We ran HSEsol on KScSiSe2S2 (P2_1) (in the KYSiSe2S2 lattice) and found that its calculated minimum vertical band gap is 2.902 eV.
We ran DFT-r2SCAN on TiTa2Ge6 (C222) (+0.8% axial strain in the [001] direction) (remark: doubtful) and found that its strain energy per atom is 0.931 meV/atom.
When CoIr3 (Pm-3m) (ε_biax = -1.2% in the (001) plane) is calculated with DFT-r2SCAN, the calculated band gap is 0.00 eV.
When C6H4ClP3 (P-1) is calculated with HISS, the calculated minimum vertical band gap is 1.380 eV.
We ran DFT-r2SCAN on Co5Si6 (Immm) and found that its crystal density is 6.377 g/cm^3, its mean NN distance is 2.336 angstrom, its unit-cell parameter a is 3.883 angstrom, its lattice parameter b is 5.399 angstrom, its cell parameter along the c axis is 11.51 angstrom and its average distance from the Si site to the atoms in its nearest-neighbour shell is 2.537 angstrom.
When MgTaPd6 (P4/mmm) is calculated with EAM (force field) (remark: without LO-TO splitting), the ω_max(Γ) is 328 cm⁻¹.
We ran DFT-r2SCAN on NaAcFeH6 (P3m1) (remark: doubtful) and found that its hole eff. mass (directional harmonic avg.) is 8.564 m₀.
When Al5N3PAs (Imm2) is calculated with DFT-r2SCAN, the distance from As to its farthest first-shell neighbor is 2.349 angstrom.
When In6GaSb7 (R3) is calculated with DFT (LDA), the volume is 32.8 Å³/atom.
We ran vdW-DF2 on C30H36Br2N2O4 (P-1) (at 1 GPa) and found that its electron effective mass is 3.15 m₀.
We ran DFT-r2SCAN on Ta2Co2SiGe (Pm) and found that its formation enthalpy is -0.03 eV/atom.
When Cu2MnGeS4 (I-42m) is calculated with DFT-HSE06, the formation enthalpy is -0.63 eV/atom.
We ran GFN1-xTB (tight binding) on NiCu6 (R-3) and found that its volume is 13.6 Å³/atom.
We ran DFT-r2SCAN on W5CoRu5Pt (Imm2) (on the lattice of Nb5CoRu5Pt) and found that its mean NN distance is 2.590 angstrom and its average distance from the W site to the atoms in its nearest-neighbour shell is 2.758 angstrom.
When TaRuFeTl (F-43m) is calculated with N12, the incompressibility is 215 GPa.
We ran DFT-PBEsol on Mo4IrRhNi2 (P4/mmm) and found that its formation enthalpy is -0.11 eV/atom.
When Li2GeTe3 (Imm2) is calculated with DFT-HSE06, the calculated minimum vertical band gap is 0.731 eV.
We ran DFT (LDA) on Au7Zn2 (P-31m) and found that its calculated band gap is 0.00 eV.
When Co5Ni (Cmmm) (-0.8% uniaxial strain along [100]) is calculated with r2SCAN+rVV10, the net magnetic moment μ is 1.66 μB/atom.
We ran vdW-DF2 on TiPd7 (P-6m2) and found that its calculated band gap is 0.00 eV.
We ran PET-MAD-S 1.6 (machine-learned potential) on K4Zn4As2BiSb (I4mm) and found that its lowest optical-branch frequency at the BZ center (negative for an imaginary mode) is 58.10 cm⁻¹.
When Y4P3Bi (Pm-3m) is calculated with vdW-DF2, the polycrystalline shear modulus in the Voigt-Reuss-Hill approximation is 48.39 GPa, the aggregate Young's modulus Y (VRH) is 118.0 GPa, the single-crystal elastic constant C11 is 158.3 GPa, the single-crystal elastic constant C12 is 25.93 GPa, the single-crystal elastic constant C44 is 39.17 GPa and the Poisson's ratio (Voigt–Reuss–Hill average) is 0.219.
When SrMgLa2O5 (Immm) is calculated with rSCAN, the hole eff. mass (directional harmonic avg.) is 1.551 m₀.
When Ge5H10N2Te2 (C2/c) (at 6 GPa) is calculated with rVV10, the calculated minimum vertical band gap is 1.617 eV.
We ran DFT-r2SCAN on Zr2NiAs2 (P63/mmc) and found that its calculated band gap is 0.00 eV.
When SrCdO2 (P4/mmm) is calculated with DFT-PBEsol, the single-crystal elastic constant C33 is 216.1 GPa, the single-crystal elastic constant C44 is 53.95 GPa, the Poisson's ratio (Voigt–Reuss–Hill average) is 0.275, the isotropic aggregate V_P is 5.430 km/s, the polycrystalline transverse sound velocity is 3.024 km/s and the elastic Debye temperature θ_D is 406.9 K.
We ran DFT-PBEsol on MoRh3Al2 (P4/mmm) and found that its lowest optical-branch frequency at the BZ center (negative for an imaginary mode) is 116.5 cm⁻¹.
When Li2CN2 (I4/mmm) is calculated with MACE-MPA-0 (machine-learned potential), the volume is 11.6 Å³/atom. As measured, it has a volume of 11.78 Å³/atom (diffraction).
We ran DFT-r2SCAN on Hg3Be4S3Te4 (R3m) and found that its volume is 24.0 Å³/atom.
When Mn2AlIn (P4/mmm) is calculated with PET-OMat-S (machine-learned potential), the lowest optical-branch frequency at the BZ center (negative for an imaginary mode) is -56.60 cm⁻¹.
When ZrTa2Fe3 (P4/mmm) (spins alternating (110) planes) is calculated with r2SCAN+SOC, the average DOS within approximately ±0.4 eV of the Fermi level is 0.738 states/eV per atom, the largest local magnetic moment (spin contribution) is 1.281 μ_B and the highest atom-resolved orbital moment m_L in absolute value is 0.029 μ_B.
When Sc3GaO (C2/c) is calculated with DFT-PBEsol, the formation enthalpy is -1.49 eV/atom.